We ran DFT (PBEsol) on lithium aluminium oxide (space group R-3m, no. 166) and found that its formation energy from the elements is -2.61 eV per atom. Experiment gives LiAlO2 (phase not stated) a formation enthalpy of -1188.7 kJ/mol, or -3.0799 eV/atom (298 K).

When Ti6HfAl (space group P-6m2) (-0.5% biaxial strain in the (0001) plane) is calculated with hybrid DFT (HSE06), the theoretical VBM–CBM gap is 0.00 eV.

We ran r2SCAN+D3(BJ)-ATM on Hg2GeTe4 (space group I-42m, no. 121) and found that its directional harmonic mean hole mass ⟨1/mh*⟩⁻¹ is 0.171 m₀. Measurements on Hg2GeTe4 (I-4) find a hole mass of 0.21 m_e (polycrystal, 323 K, density-of-states mass from Seebeck and Hall data).

We ran DFT-LDA on Ge3Si2C (space group I-4m2, no. 119) (at 2.5 GPa) and found that its volume is 17.2 Å³/atom.

When KLaTi2O6 (space group C2/m) (-2% uniaxial strain along [010]) is calculated with DFT (PBEsol), the static εr is 16.3.

We ran hybrid DFT (HSE06) on CaLaCd2 (space group Fm-3m, no. 225) and found that its N(E) within ~0.2 eV of EF is 0.549 states/eV per atom and its mean Fermi velocity ⟨vF⟩ is 5.956 10⁵ m/s.

We ran DFT-LDA on LaScCu2 (space group Fm-3m, no. 225) (remark: doubtful) and found that its mean Fermi velocity ⟨vF⟩ is 2.632 10⁵ m/s.

When Y2Cu2Te (space group P-6m2) is calculated with DFT (PBEsol), the N(E) within ~0.2 eV of EF is 0.628 states/eV per atom.

When Be3CdSe2Te2 (space group Fmm2) is calculated with PBEsol+D3(BJ), the directional harmonic mean hole mass ⟨1/mh*⟩⁻¹ is 0.276 m₀.

We ran BLYP on InAl2BP4 (space group R3m, no. 160) and found that its theoretical smallest valence-to-conduction band gap at the same k-point is 0.318 eV.

We ran PET-OMat-S (machine-learned potential) on PtAl4Sn (space group P4/mmm, no. 123) (remark: without LO-TO splitting) and found that its highest Γ-point phonon frequency is 299 cm^-1.

When NiCuSb2 (space group P-3m1) (+1% biaxial strain in the (11-20) plane) is calculated with CHGNet 0.3.0 (machine-learned potential), the volume is 18.6 Å³/atom. In experiments on unstrained NiCuSb2 (P-3m1), the volume is 18.26 Å³/atom (diffraction).